CN$_{2}$TiW$_{2}$ in P3m1, No. 156 was studied in DFT-r2SCAN, where its a equals 2.885 Å, its unit-cell parameter c equals 8.460 Å, its calculated density equals 12.40 g/cc and its average distance from each atom to its closest neighbor equals 2.150 Å.

Within DFT-r2SCAN, FeNaS$_{2}$ in C2/m, No. 12 (remark: not the ground state; doubtful) is found to have a calculated density of 3.115 g/cc, an average distance from each atom to its closest neighbor of 2.284 Å, an a of 11.67 Å, a lattice constant b of 5.041 Å, a unit-cell parameter c of 5.391 Å and a lattice parameter β (conventional cell) of 106.0 deg.

C$_{2}$CuV$_{4}$Zn in P$\bar{6}$m2, No. 187 was studied in WC, where its DOS within ~0.2 eV of E$_{F}$ equals 0.737 states/eV per atom.

Within PET-OMat-S (machine-learned potential), KIO3 in Pmn21 (remark: without LO-TO splitting) is found to have a maximum zone-center phonon frequency (no LO-TO splitting) of 759 cm⁻¹.

In$_{2}$N$_{3}$Sc in P$\bar{3}$m1, No. 164 was studied in SOGGA, where its average volume per atom equals 12.0 Å^3/atom.

Within DFT-PBEsol, KLaSeTe in R3m is found to have a formation energy of -1.61 eV/atom.

Within PET-OMat-S (machine-learned potential), Au3Rh in Pm-3m is found to have an average volume per atom of 16.9 Å^3/atom.

Si$_{3}$Te$_{4}$ in R$\bar{3}$m, No. 166 was studied in DFT (LDA) (remark: doubtful: it includes the strain energy of another functional's geometry), where its formation energy equals 0.05 eV/atom.

Within r²SCAN+rVV10, Sn3TeSe5 in R3 (-1.5% biaxial strain in the (0001) plane) is found to have a strain along the (0001) plane normal of 1.398 %.

Within HSEsol, Cd$_{4}$S$_{5}$Sn in I4/mmm, No. 139 is found to have a DOS within ~0.2 eV of E$_{F}$ of 0.070 states/eV per atom.

Within SOGGA11, NbO$_{4}$Y in P2/c, No. 13 is found to have an average volume per atom of 12.8 Å^3/atom. Experiment gives NbO4Y (C2/c) a volume of 12.22 Å³/atom (diffraction).

InPd$_{2}$Sn in P4/mmm, No. 123 was studied in WC (remark: doubtful), where its Fermi velocity averaged over the Fermi surface equals 8.143 10⁵ m/s.

Within mBEEF, AlGa$_{2}$N$_{3}$ in Imm2, No. 44 (biaxial ε$_{∥}$ = +2%, (001) plane) is found to have a strain energy E$_{s}$ of 7.740 meV atom⁻¹ and an average in-plane normal stress (+ tensile, − compressive) of 6.150 GPa.

ordered In$_{0.75}$Al$_{0.25}$Sb in Amm2, No. 38 was studied in r²SCAN+D3(BJ)-ATM, where its formation energy equals -0.21 eV/atom.

Within DFT-PBEsol, Cu$_{2}$GaRh in P4/mmm, No. 123 is found to have a lowest Γ-point phonon frequency excluding acoustic modes (imaginary reported as negative) of 144.2 cm⁻¹, a phonon-induced electrical resistivity parallel to the basal plane at 300 K of 8.650 μΩ-cm, a ρ$_{ph}$(300 K) along c of 17.95 μΩ-cm, an electron-phonon coupling constant λ of 0.213 and an electron mean free path λ (300 K) of 15.98 nm.

Within DFT-r2SCAN, CuPd$_{2}$Ta in I4/mmm, No. 139 is found to have a phonon-induced electrical resistivity parallel to the basal plane at 300 K of 29.51 μΩ-cm, a ρ$_{ph}$(300 K) along c of 46.65 μΩ-cm, an electron-phonon coupling constant λ of 0.234 and an electron mean free path λ (300 K) of 9.571 nm.